{"formula": "PdCo2La6", "sg": "P-31m, trigonal", "xc": "r2SCAN meta-GGA", "elastic constant C33 [GPa]": 28.56, "elastic constant C44 [GPa]": 3.16, "Poisson's ratio (Hill average)": 0.364, "longitudinal speed of sound in a polycrystal [km/s]": 2.232, "transverse speed of sound in a polycrystal [km/s]": 1.032, "elastic Debye temperature [K]": 107.9}
{"formula": "InMgCu2Ag2Sc2", "sg": "P-4m2, tetragonal", "xc": "r2SCAN meta-GGA", "elastic constant C33 [GPa]": 115.2, "elastic constant C44 [GPa]": 58.65, "Poisson's ratio (Hill average)": 0.321, "longitudinal speed of sound in a polycrystal [km/s]": 4.583, "transverse speed of sound in a polycrystal [km/s]": 2.354, "elastic Debye temperature [K]": 301.8}
{"formula": "PtAgCsF6", "sg": "P312, trigonal", "xc": "r2SCAN meta-GGA", "elastic constant C33 [GPa]": 22.52, "elastic constant C44 [GPa]": 10.85, "Poisson's ratio (Hill average)": 0.405, "longitudinal speed of sound in a polycrystal [km/s]": 2.514, "transverse speed of sound in a polycrystal [km/s]": 1.004, "elastic Debye temperature [K]": 122.6}
{"formula": "Cd3MgSe2Te2", "sg": "P3m1, trigonal", "xc": "r2SCAN meta-GGA", "elastic constant C33 [GPa]": 73.36, "elastic constant C44 [GPa]": 11.72, "Poisson's ratio (Hill average)": 0.357, "longitudinal speed of sound in a polycrystal [km/s]": 3.525, "transverse speed of sound in a polycrystal [km/s]": 1.661, "elastic Debye temperature [K]": 176.0}
{"formula": "NiSrBr6", "sg": "R-3, rhombohedral", "xc": "DFT (PBEsol)", "elastic constant C33 [GPa]": 43.19, "elastic constant C44 [GPa]": 8.83, "Poisson's ratio (Hill average)": 0.419, "longitudinal speed of sound in a polycrystal [km/s]": 2.794, "transverse speed of sound in a polycrystal [km/s]": 1.042, "elastic Debye temperature [K]": 116.4}
{"formula": "NiLuC2", "sg": "P4/nmm, tetragonal", "case": "keeping the ScNiC2 lattice", "xc": "r2SCAN meta-GGA", "elastic constant C33 [GPa]": 499.6, "elastic constant C44 [GPa]": 96.62, "Poisson's ratio (Hill average)": 0.283, "longitudinal speed of sound in a polycrystal [km/s]": 6.336, "transverse speed of sound in a polycrystal [km/s]": 3.484, "elastic Debye temperature [K]": 533.9, "measured": "unstrained NiLuC2 (monoclinic CDW superstructure, Cm): Debye temperature = 500 K (single crystal, calorimetric, low temperature specific heat)"}
{"formula": "Ba2SrAlO", "sg": "P4/mmm", "xc": "DFT-LDA", "elastic constant C33 [GPa]": 80.23, "elastic constant C44 [GPa]": 27.71, "Poisson's ratio (Hill average)": 0.258, "longitudinal speed of sound in a polycrystal [km/s]": 4.067, "transverse speed of sound in a polycrystal [km/s]": 2.322, "elastic Debye temperature [K]": 250.8}
{"formula": "InW3", "sg": "P4/mmm, tetragonal", "xc": "HISS", "elastic constant C33 [GPa]": 285.0, "elastic constant C44 [GPa]": 145.0, "Poisson's ratio (Hill average)": 0.287, "longitudinal speed of sound in a polycrystal [km/s]": 4.667, "transverse speed of sound in a polycrystal [km/s]": 2.549, "elastic Debye temperature [K]": 329.8}
{"formula": "YLaSbP", "sg": "R3m, rhombohedral", "xc": "HISS", "elastic constant C33 [GPa]": 121.7, "elastic constant C44 [GPa]": 59.59, "Poisson's ratio (Hill average)": 0.237, "longitudinal speed of sound in a polycrystal [km/s]": 4.898, "transverse speed of sound in a polycrystal [km/s]": 2.874, "elastic Debye temperature [K]": 310.4}
{"formula": "CoAgCu2Al6", "sg": "P3m1", "xc": "DFT (PBEsol)", "elastic constant C33 [GPa]": 275.8, "elastic constant C44 [GPa]": 72.50, "Poisson's ratio (Hill average)": 0.241, "longitudinal speed of sound in a polycrystal [km/s]": 6.572, "transverse speed of sound in a polycrystal [km/s]": 3.840, "elastic Debye temperature [K]": 516.5}
{"formula": "BaAl2GeO6", "sg": "R-3", "xc": "r2SCAN meta-GGA", "elastic constant C33 [GPa]": 216.4, "elastic constant C44 [GPa]": 22.57, "Poisson's ratio (Hill average)": 0.293}
{"formula": "CaSbAsO6", "sg": "P312, trigonal", "xc": "DFT (PBEsol)", "elastic constant C33 [GPa]": 124.0, "elastic constant C44 [GPa]": 46.91, "Poisson's ratio (Hill average)": 0.279, "longitudinal speed of sound in a polycrystal [km/s]": 6.272, "transverse speed of sound in a polycrystal [km/s]": 3.472, "elastic Debye temperature [K]": 495.9}
{"formula": "PbMo3Nb3Ge", "sg": "R3, rhombohedral", "xc": "HSE06 hybrid DFT", "elastic constant C33 [GPa]": 330.2, "elastic constant C44 [GPa]": 115.6, "Poisson's ratio (Hill average)": 0.293, "longitudinal speed of sound in a polycrystal [km/s]": 5.793, "transverse speed of sound in a polycrystal [km/s]": 3.134, "elastic Debye temperature [K]": 407.0}
{"formula": "Pd5Ru4", "sg": "I4/mmm, tetragonal", "xc": "DFT (PBEsol)", "elastic constant C33 [GPa]": 387.9, "elastic constant C44 [GPa]": 148.3, "Poisson's ratio (Hill average)": 0.297, "longitudinal speed of sound in a polycrystal [km/s]": 5.771, "transverse speed of sound in a polycrystal [km/s]": 3.103, "elastic Debye temperature [K]": 427.6}
{"formula": "V2TiN", "sg": "P4/nmm, tetragonal", "xc": "DFT (PBEsol)", "elastic constant C33 [GPa]": 378.7, "elastic constant C44 [GPa]": 60.58, "Poisson's ratio (Hill average)": 0.330, "longitudinal speed of sound in a polycrystal [km/s]": 7.617, "transverse speed of sound in a polycrystal [km/s]": 3.837, "elastic Debye temperature [K]": 569.5}
{"formula": "PbTiScN", "sg": "P-3m1, trigonal", "xc": "DFT (PBEsol)", "elastic constant C33 [GPa]": 220.4, "elastic constant C44 [GPa]": 63.69, "Poisson's ratio (Hill average)": 0.245, "longitudinal speed of sound in a polycrystal [km/s]": 5.195, "transverse speed of sound in a polycrystal [km/s]": 3.017, "elastic Debye temperature [K]": 396.3}
{"formula": "HfInAlMgO6", "sg": "R3, rhombohedral", "xc": "r2SCAN meta-GGA", "elastic constant C33 [GPa]": 280.0, "elastic constant C44 [GPa]": 79.04, "Poisson's ratio (Hill average)": 0.298, "longitudinal speed of sound in a polycrystal [km/s]": 6.802, "transverse speed of sound in a polycrystal [km/s]": 3.651, "elastic Debye temperature [K]": 546.3}
{"formula": "Zn3NbAu4", "sg": "P4/mmm", "xc": "r2SCAN meta-GGA", "elastic constant C33 [GPa]": 169.8, "elastic constant C44 [GPa]": 67.63, "Poisson's ratio (Hill average)": 0.374, "longitudinal speed of sound in a polycrystal [km/s]": 3.822, "transverse speed of sound in a polycrystal [km/s]": 1.713, "elastic Debye temperature [K]": 228.0}
{"formula": "Ta4Pd", "sg": "I4/m", "xc": "DFT (PBEsol)", "elastic constant C33 [GPa]": 280.2, "elastic constant C44 [GPa]": 75.91, "Poisson's ratio (Hill average)": 0.356, "longitudinal speed of sound in a polycrystal [km/s]": 4.322, "transverse speed of sound in a polycrystal [km/s]": 2.042, "elastic Debye temperature [K]": 265.6}
{"formula": "ZrTeFI", "sg": "R3m, rhombohedral", "case": "keeping the ZrTeHI lattice", "xc": "rVV10", "elastic constant C33 [GPa]": 66.21, "elastic constant C44 [GPa]": 10.51, "Poisson's ratio (Hill average)": 0.344}
{"formula": "Sc2TlRbS4", "sg": "P-6m2, hexagonal", "xc": "DFT (PBEsol)", "elastic constant C33 [GPa]": 108.6, "elastic constant C44 [GPa]": 31.04, "Poisson's ratio (Hill average)": 0.255, "longitudinal speed of sound in a polycrystal [km/s]": 4.587, "transverse speed of sound in a polycrystal [km/s]": 2.630, "elastic Debye temperature [K]": 306.9}
{"formula": "BaKAs", "sg": "P-62m, hexagonal", "xc": "DFT (PBEsol)", "elastic constant C33 [GPa]": 53.37, "elastic constant C44 [GPa]": 15.40, "Poisson's ratio (Hill average)": 0.277, "longitudinal speed of sound in a polycrystal [km/s]": 3.368, "transverse speed of sound in a polycrystal [km/s]": 1.871, "elastic Debye temperature [K]": 191.8}
{"formula": "Ga6NiCa", "sg": "P4/mmm, tetragonal", "xc": "DFT (PBEsol)", "elastic constant C33 [GPa]": 129.9, "elastic constant C44 [GPa]": 34.83, "Poisson's ratio (Hill average)": 0.300, "longitudinal speed of sound in a polycrystal [km/s]": 4.516, "transverse speed of sound in a polycrystal [km/s]": 2.416, "elastic Debye temperature [K]": 310.0}
{"formula": "GaCuSiTe4", "sg": "I-4, tetragonal", "xc": "HSE06 hybrid DFT", "elastic constant C33 [GPa]": 51.91, "elastic constant C44 [GPa]": 30.83, "Poisson's ratio (Hill average)": 0.233, "longitudinal speed of sound in a polycrystal [km/s]": 3.334, "transverse speed of sound in a polycrystal [km/s]": 1.966, "elastic Debye temperature [K]": 209.4}